DFT results

rhombohedral ZrTiN₂ (101̄0) (space group R3̄m), 3.6 Å thick film by GGA-PBEsol -> E_vac − EF 3.08 eV
tetragonal RuPd₄AlI₂ (space group I4/mmm), free-standing 2D crystal, number of layers: 1 by DFT-LDA -> E_vac − EF 4.94 eV
AgCuAl₂, film with its surfaces parallel to the (110) planes, roughly 8 Å in thickness, outermost Ag sites occupied by Au by GGA-PBE -> E_vac − EF 4.30 eV
orthorhombic YTe₃ (yttrium tritelluride) (space group Cmcm), free-standing 2D crystal, number of layers: 1 by rev-vdW-DF2 -> E_vac − EF 4.94 eV
fcc silver (111), 9.6 Å thick film by GGA-PBEsol -> E_vac − EF 4.62 eV [experiment: work function 4.6 eV (fcc, (111) face, 300 K, UPS secondary electron cutoff)]
eta-AuSn₄ (001) (space group Ccce), 9.8 Å thick film by GGA-PBEsol -> E_vac − EF 4.39 eV
monoclinic InSn (010) (space group C2/m), 9.9 Å thick film by GGA-PBEsol -> E_vac − EF 3.99 eV
TaW, film with its surfaces parallel to the (100) planes, around 11 Å in thickness by r²SCAN -> E_vac − EF 4.04 eV
tetragonal NbAs (niobium arsenide) (space group I4₁md), (100) slab, 6.9 Å thick film by r²SCAN -> E_vac − EF 4.65 eV
FeB-type titanium monosilicide (010), 7.2 Å thick film by GGA-PBE -> E_vac − EF 3.90 eV
Fe2CoNi (space group P4/mmm), (110) surface, 3.4 Å film by DFT-LDA -> E_vac − EF 5.12 eV
monoclinic TiTaGe₂Si₂ (100) (space group C2), 8.5 Å thick film by GGA-PBE -> E_vac − EF 4.26 eV
ε-iron (0001), 9.6 Å thick film by GGA-PBE (remark: doubtful) -> E_vac − EF 5.17 eV [experiment: Fe (α): work function 4.5 eV (polycrystal, from Richardson plot, thermionic emission)]
CuAuSn, (001) film, about 13 Å thick, with Si for the outermost Sn by AM05 -> E_vac − EF 4.67 eV
RuIr (space group R-3m), (11-20) surface, 4.0 Å film by GGA-PBEsol -> E_vac − EF 4.75 eV
IrCoGeSi, film with its surfaces parallel to the (100) planes, thickness: approx. 14 Å, indexing: ordered cell, substitution: Ta for outermost Ge by r²SCAN -> E_vac − EF 4.10 eV
PbS (lead sulfide), film with its surfaces parallel to the (001) planes, roughly 15 Å in thickness, outermost Pb sites occupied by Zn by GGA-PBE -> E_vac − EF 5.37 eV
tetragonal BaZn₂Ga₂ (100) (space group P4/nmm), 6.8 Å thick film by GGA-PBE -> E_vac − EF 3.19 eV
YCu, (110) film, about 7 Å thick by DFT-LDA -> E_vac − EF 3.44 eV
FeCoPd2 (space group Pmmm), (110) surface, 4.4 Å film by PW91 -> E_vac − EF 4.76 eV
Hf₂ZrS₂Se₄, substitutional niobium impurity at the hafnium site (next to 1 S and 5 Se) in a sheet, 1 in every 6 substituted by GGA-PBE -> E_vac − EF 5.27 eV
C49 titanium disilicide (001), 8.8 Å thick film by DFT-LDA -> E_vac − EF 4.73 eV [experiment: TiSi2 (Fddd): work function 4.53 eV (photoemission in ultrahigh vacuum)]
HfSeTe, sheet by GGA-PBEsol -> E_vac − EF 4.81 eV
monoclinic NiAl₂ (010) (space group P2₁/m), 7.0 Å thick film by GGA-PBE -> E_vac − EF 4.20 eV